DFT results

[DFT (PBEsol)] fcc Co: average DOS within approximately ±0.2 eV of the Fermi level = 1.144 states/eV per atom, average band velocity magnitude at EF = 3.728 10⁵ m/s, spin polarization near EF = -73.68 %, arithmetic mean of the Voigt and Reuss shear moduli = 117.5 GPa, aggregate Young's modulus Y (VRH) = 304.2 GPa, single-crystal elastic constant C11 = 339.6 GPa [experiment: Young's modulus = 199.7 GPa (β (fcc), 298 K), C11 = 225 GPa (298 K); Co (P63/mmc): shear modulus = 76.532 GPa]
[PET-OMAD-S (machine-learned potential)] SrHgBi in P63/mmc, hexagonal: ΔHf = -0.60 eV/atom
[PET-MAD-S 1.6+D3(BJ) (machine-learned potential)] ZnSiN2 in R3m, rhombohedral: B0 = 192 GPa
[PET-OMAD-S (machine-learned potential)] LuIn3 in Pm-3m, cubic, in the LaIn3 lattice: isotropic aggregate VP = 2.514 km/s, S-wave velocity of the polycrystalline material = 1.233 km/s, θD from the mean sound velocity = 139.2 K [experiment: unstrained LuIn3 (Pm-3m): Debye temperature = 151 K (single crystal, Grüneisen-Bloch fit to resistivity)]
[PET-OMat-S (machine-learned potential)] Li4NiHg2Sn in R3m, rhombohedral: B0 = 48 GPa
[vdW-DF-cx] rock-salt HfN: average DOS within approximately ±0.2 eV of the Fermi level = 0.297 states/eV per atom, average band velocity magnitude at EF = 11.18 10⁵ m/s
[revPBE] Ti3Co3SiGe2 in P-62m: volume per atom = 13.7 Å^3/atom
[DFT (PBEsol)] Sb4P3I3 in Pm, monoclinic: shortest Sb–neighbor distance in the first coordination shell = 2.561 angstrom, longest Sb bond length in the first coordination shell = 3.482 angstrom
[DFT (PBE)] PdNiSi2 in Pmc21, orthorhombic: volume per atom = 13.6 Å^3/atom
[DFT (PBE)] MgSiN2 in R3m, rhombohedral: ΔHf = -0.77 eV/atom
[PET-OMat-S (machine-learned potential)] hcp Ni in P63/mmc, hexagonal: volume per atom = 10.8 Å^3/atom [experiment: Ni (Fm-3m): volume = 10.94 Å³/atom (293 K, diffraction)]
[rev-vdW-DF2] GeSi2C2 in R3m: average DOS within approximately ±0.2 eV of the Fermi level = 0.116 states/eV per atom